Ge3Si [C2/m, no. 12], +2% [001] uniaxial strain by LDA (remark: without LO-TO splitting) -> highest Γ-point phonon frequency 461 1/cm
ScAlO3 [R3c, no. 161] by MACE-MPA-0 (machine-learned potential) -> B0 180 GPa; vs measured: ScAlO3 (GdFeO3-type perovskite, Pnma): bulk modulus 218 GPa (isothermal, from high-pressure compression)
ZnTlGaO4 [R3m, no. 160], -1% [11-20] uniaxial strain by HSE03 -> calculated band-gap energy 1.5 eV
GeSe2 [I-42d], +4.5% uniaxial strain along [001], other dimensions held by PBEsol -> lowest optical phonon frequency at Γ (imaginary shown as negative) 37.43 1/cm
Hf2ZrNbN4 [Cmmm, no. 65], -4.5% [001] uniaxial strain by PET-OMAD-S (machine-learned potential) -> strain energy Es 22.76 meV per atom, uniaxial normal stress (compression negative) -14.44 GPa
4H-GaSe, +1.2% isotropic strain within the (0001) plane by PBE+D3(BJ) -> lowest optical phonon frequency at Γ (imaginary shown as negative) 12.89 1/cm
C15 CaAl2 by LDA -> V/N 20 A^3/atom; vs measured: volume 21.49 Å³/atom (diffraction)
MgAs2O6 [P-421m] by MACE-MPA-0 (machine-learned potential) -> B0 141 GPa
In2Ga5AlN8 [Cm], +4.5% biaxial strain in the (100) plane by GFN1-xTB (tight binding) -> V/N 15 A^3/atom
GdLaRu4Si4 [Cmmm, no. 65] by MACE-MPA-0 (machine-learned potential) -> E_form -0.9 eV per atom
BiSi2NbO8 [I-4m2, no. 119], +2.25% [001] uniaxial strain by PBE -> V/N 12 A^3/atom
Ruddlesden–Popper Sr3Ti2O7 [I4/mmm], +1% biaxial strain in the (001) plane by rigid-ion Morse (force field) -> V/N 13 A^3/atom; vs measured: unstrained Sr3Ti2O7 (I4/mmm): volume 12.92 Å³/atom (diffraction)